Computed values

At the DFT-HSE06 level, orthorhombic Ca3SiO in Imma (-3.6% [010] uniaxial strain) shows a calculated Eg of 0.3 eV. In experiments on unstrained Ca3SiO (Imma), the band gap is 0.87 eV (powder, diffuse reflectance). At the DFT-HSE06 level, Zn2GeO4 in I-42m shows a calculated Eg of 4.0 eV. Experimentally, Zn2GeO4 (R-3) has a band gap of 4.68 eV. According to rSCAN, TiCu2Zn in Fm-3m (on the lattice of ZrCu2Zn) has a calculated Eg of 0.0 eV. According to SCAN, cubic CaLaAuIn in F-43m has a calculated Eg of 0.0 eV. At the r2SCAN-L level, cubic MgTiCu4 in F-43m shows a calculated Eg of 0.0 eV. According to DFT-HSE06, PtNiCu6 in P4/mmm has a calculated Eg of 0.0 eV. At the DFT-PBEsol level, hexagonal CaO in P63/mmc shows a calculated Eg of 3.1 eV. In the lab, CaO (rocksalt, Fm-3m) shows a band gap of 6.9 eV. According to TM, orthorhombic RuRhPtAl3 in Amm2 (biaxially strained by +3% in the (001) plane, cell otherwise fixed) has a calculated Eg of 0.0 eV. At the DFT-HSE06 level, cubic TaZnRhAl in F-43m shows a calculated Eg of 0.0 eV. At the HSE06+D3(BJ) level, monoclinic HfSe3 in P21/m (+0.75% [010] uniaxial strain) shows a calculated Eg of 0.7 eV. Measurements on unstrained HfSe3 (ZrSe3 type, P21/m) find an optical gap of 1.02 eV (diffuse reflectance spectroscopy). According to r2SCANh, hexagonal ordered Cs0.5Na0.5YSe2 in P-6m2 has a calculated Eg of 2.8 eV. At the OFR2 level, cubic GeO in Fm-3m shows a calculated Eg of 0.0 eV. According to r2SCAN+rVV10, rhombohedral Ba2NiGe in R3m has a calculated Eg of 0.0 eV. At the DFT-HSE06 level, hexagonal PdGa5 in P-62m shows a calculated Eg of 0.0 eV. Measurements on PdGa5 (I4/mcm) find a band gap of 0 eV (a metal, no gap). According to DFT-HSE06, Pb5SeTe4 in C2/m (+3% biaxial strain in the (010) plane, other dimensions held) has a calculated Eg of 1.1 eV. According to DFT-HSE06, orthorhombic HfZr2GeO8 in Cmm2 (using the HfTi2GeO8 cell parameters) has a calculated Eg of 4.6 eV. According to HSEsol, cubic Ba2FeInO6 in Fm-3m (remark: not the ground state; doubtful) has a calculated Eg of 0.5 eV. According to DFT-PBEsol, cubic W2MoRu in Fm-3m (using the Nb2MoRu cell parameters) has a calculated Eg of 0.0 eV. According to GFN1-xTB (tight binding), SiGe in P-4m2 (+3% uniaxial strain along [100], other dimensions held) (remark: doubtful: the gap is so narrow that the bands may be crossed or inverted) has a calculated Eg of 0.1 eV. Measurements on Si0.5Ge0.5 (alloy, amorphous) find an optical gap of 1.43 eV (film, hydrogenated a-Si,Ge:H, about 50 at.% Ge, magnetron sputtered, Tauc plot). At the HISS level, NiAuAg2 in R3m shows a calculated Eg of 0.0 eV. At the B1WC level, rhombohedral CsRbK2BeAs2 in R3m shows a calculated Eg of 1.6 eV. At the RS-DDH level, rhombohedral NaIO3 in R3c shows a calculated Eg of 5.0 eV. At the LMBJ level, rhombohedral NaYS2 in R-3m shows a calculated Eg of 3.3 eV. In experiments on NaYS2 (R-3m), the band gap is 4.01 eV (doped, band edge in photoluminescence excitation). According to DFT-r2SCAN, trigonal Ga2AlAsBi2 in P3m1 has a calculated Eg of 0.0 eV. At the DSH level, tetragonal Cs2AlF5 in P4/mmm shows a calculated Eg of 11.8 eV. According to HISS, monoclinic PtSeSO8 in Cm (+0.8% equibiaxial strain in (010)) has a calculated Eg of 4.6 eV. According to PBE0, tetragonal BSi2As in I-42d (-1.5% equibiaxial strain in (001)) has a calculated Eg of 1.2 eV. At the DFT (LDA) level, hexagonal CaZnPb in P63mc (at a pressure of 0.5 GPa) shows a calculated Eg of 0.0 eV. At the r2SCANh level, tetragonal Al3PSb2 in I-4m2 (+1% equibiaxial strain in (110)) shows a calculated Eg of 1.6 eV. According to r2SCAN+D3(BJ), Ga4Te3Se in P3m1 (at 1.5 GPa) has a calculated Eg of 0.5 eV. According to DFT-PBEsol, monoclinic ordered K0.5Na0.5AgC2N2 in P2/m (at a pressure of 6 GPa) has a calculated Eg of 2.0 eV. At the DFT-HSE06 level, tetragonal Nb3C2 in P4/mbm shows a calculated Eg of 0.0 eV.